With M05-2X, we obtain for a neutral Pt vacancy in Hf3PtSe8 (P-3m1) (48-atom cell) (remark: doubtful) a computed widest gap near the Fermi level of 1.857 eV and a computed gap between filled and empty levels of 1.857 eV.
Calculations on BaZrAs2O8 (C2/m, No. 12) with LDA yield a computed widest gap near the Fermi level of 3.710 eV and a computed gap between filled and empty levels of 3.710 eV.
With TPSSh, we obtain for W3MoS2Se6 (P-6m2) a computed widest gap near the Fermi level of 1.311 eV and a computed gap between filled and empty levels of 1.311 eV.
Measurements on undoped PdS (P42/m) find an optical gap of 1.6 eV (at an unstated temperature). With HSE06, we obtain for Zr substituting for Pd (site 3 of 3) in vysotskite (PdS) (P42/m) (1 in 16) a computed widest gap near the Fermi level of 0.802 eV and a computed gap between filled and empty levels of 0.000 eV.
Calculations on a neutral boron vacancy defect (next to 1 As and 3 P) in B3P2As (P3m1, No. 156) (24-site supercell) with HSE06 yield a computed widest gap near the Fermi level of 0.648 eV and a computed gap between filled and empty levels of 0.000 eV.
Experiment gives AgCuS (room-temperature orthorhombic (beta), Cmc21) a band gap of 0.9 eV (optical diffuse reflectance). Calculations on AgCuS (copper silver sulfide) (Cmcm, No. 63) with DD-r²SCANH yield a computed widest gap near the Fermi level of 0.968 eV and a computed gap between filled and empty levels of 0.968 eV.
With MS1, we obtain for Sn3PtS7Se (Cm, No. 8) a computed widest gap near the Fermi level of 1.222 eV and a computed gap between filled and empty levels of 1.222 eV.
When InGaO3 (β-Ga2O3 type, C2/m) is measured, the band gap is 3.3 eV (approximate). Calculations on hexagonal InGaO3 (P6_3/mmc, No. 194) with MVS yield a computed widest gap near the Fermi level of 2.658 eV and a computed gap between filled and empty levels of 2.658 eV.
With evGW@r²SCAN, we obtain for In2Ga2SeTe3 (P3m1, No. 156) (remark: doubtful) a computed widest gap near the Fermi level of 0.214 eV and a computed gap between filled and empty levels of 0.214 eV.
Calculations on H8CdC4N6S4 (P-1, No. 2) with HSE06+D3(BJ) yield a computed widest gap near the Fermi level of 4.652 eV and a computed gap between filled and empty levels of 4.652 eV.
With HSE06, we obtain for a neutral cadmium vacancy defect (site 1 of 2) in magnesium cadmium zinc oxide (MgCd2Zn5O8) (Pm, No. 6) (32-site supercell) a computed widest gap near the Fermi level of 0.968 eV, a computed gap between filled and empty levels of 0.712 eV, a net spin moment of the cell of 2 μB and a largest spin moment on one atom of 0.616 μB.
Calculations on aluminum-site gold in gahnite (zinc aluminate) (sublattice concentration 1/16) with RS-DDH yield a computed widest gap near the Fermi level of 3.810 eV, a computed gap between filled and empty levels of 3.810 eV, a net spin moment of the cell of 2 μB and a largest spin moment on one atom of 0.967 μB.
With HSE06, we obtain for Sn substituting for In in AgInGeS4 (I-4) (1 in 5) a computed widest gap near the Fermi level of 1.262 eV, a computed gap between filled and empty levels of 0.487 eV, a net spin moment of the cell of 1 μB and a largest spin moment on one atom of 0.179 μB.
With rev-vdW-DF2, we obtain for O substituting for S in Ca2SCl2 (R-3m) (1 in 7) a computed widest gap near the Fermi level of 3.682 eV and a computed gap between filled and empty levels of 3.682 eV.
With GW (G0W0 from r²SCAN), we obtain for a neutral selenium antisite on the platinum site (next to 6 Se) in Sn2Pt2SSe7 (P1, No. 1) (36-site supercell) a computed widest gap near the Fermi level of 1.173 eV and a computed gap between filled and empty levels of 1.173 eV.
When GeSe (Pnma) is measured, the band gap is 1.2 eV (optical). Calculations on alpha-GeSe (Pnma) with B3LYP yield a computed widest gap near the Fermi level of 2.027 eV and a computed gap between filled and empty levels of 2.027 eV.
Experiment gives undoped Hf3N4 (cubic (c-Hf3N4), I-43d) a band gap of 1.8 eV. Calculations on hafnium-site tungsten in c-trihafnium tetranitride (sublattice concentration 1/12) with HSE06 yield a computed widest gap near the Fermi level of 0.818 eV and a computed gap between filled and empty levels of 0.447 eV.
Calculations on Rb2HgC4N4 (Fd-3m, No. 227) with DD-r²SCANH yield a computed widest gap near the Fermi level of 10.20 eV and a computed gap between filled and empty levels of 10.20 eV.
With HSE06, we obtain for Cd3ZnS3Se (Amm2, No. 38) a computed widest gap near the Fermi level of 1.809 eV and a computed gap between filled and empty levels of 1.809 eV.
With PBEsol, we obtain for arsenic-site sulfur (6-fold site) in barium strontium cadmium arsenide (BaSrCdAs2) (Cmc2_1, No. 36) (sublattice concentration 1/12) a computed widest gap near the Fermi level of 0.558 eV and a computed gap between filled and empty levels of 0.000 eV.
Calculations on Cl substituting for Se in a sheet of TeSe2 (1 in 24) with HISS (remark: doubtful) yield a computed widest gap near the Fermi level of 1.234 eV.
Calculations on a neutral sulfur vacancy defect in In2TeS4 (I4/m, No. 87) (28-site supercell) with PBEsol yield a computed widest gap near the Fermi level of 1.219 eV and a computed gap between filled and empty levels of 1.219 eV.
Calculations on RbH2SeI (Pmma) with DD-r²SCANH yield a computed widest gap near the Fermi level of 6.169 eV and a computed gap between filled and empty levels of 6.169 eV.
In experiments on YNbO4 (C2/c), the optical gap is 4.4 eV (at an unstated temperature, from Tauc plots of transmittance, on a single crystal). Calculations on yttrium-site ruthenium in fergusonite yttrium orthoniobate (C2/c, No. 15) (sublattice concentration 1/4) with r²SCAN+rVV10 yield a computed widest gap near the Fermi level of 1.190 eV and a computed gap between filled and empty levels of 1.190 eV.
With LAK, we obtain for gallium aluminum arsenide (Ga7AlAs8) (P3m1, No. 156) a computed widest gap near the Fermi level of 1.440 eV and a computed gap between filled and empty levels of 1.440 eV.
With HSE06, we obtain for Sn3Ge5Si4 (Cm) a computed widest gap near the Fermi level of 0.237 eV and a computed gap between filled and empty levels of 0.237 eV.
Calculations on Mg2Cu4Si2S2SbTe5 (P1, No. 1) (dopants on mutually distant sites) with rVV10 yield a computed widest gap near the Fermi level of 0.775 eV and a computed gap between filled and empty levels of 0.000 eV.
Calculations on a neutral Zn-on-Cd antisite (site 1 of 2) in Cd3ZnS2Se2 (Cmm2) (32-atom cell) with r²SCAN+D4 yield a computed widest gap near the Fermi level of 1.363 eV and a computed gap between filled and empty levels of 1.363 eV.
Calculations on a neutral native iodine interstitial in indium lead iodide (InPb2I5) (Fmmm, No. 69) (32-site supercell) with HSE06 yield a computed widest gap near the Fermi level of 1.082 eV and a computed gap between filled and empty levels of 0.000 eV.
Calculations on a neutral selenium vacancy defect (site 6 of 6) in magnesium cadmium selenide (MgCd2Se3) (Cm, No. 8) (24-site supercell) with DSH yield a computed widest gap near the Fermi level of 2.177 eV and a computed gap between filled and empty levels of 2.177 eV.
Measurements on undoped Ca2SnS4 (orthorhombic) find a band gap of 2.32 eV. With LDA, we obtain for a neutral Sn-on-Ca antisite (8-fold site) in Ca2SnS4 (Ama2) (28-atom cell) a computed widest gap near the Fermi level of 1.994 eV and a computed gap between filled and empty levels of 1.994 eV.
With HSE06, we obtain for zinc-site platinum in ilmenite-type zinc metasilicate (R-3, No. 148) (25% Pt-doped) a computed widest gap near the Fermi level of 3.094 eV, a computed gap between filled and empty levels of 3.094 eV, a net spin moment of the cell of 2 μB and a largest spin moment on one atom of 1.318 μB.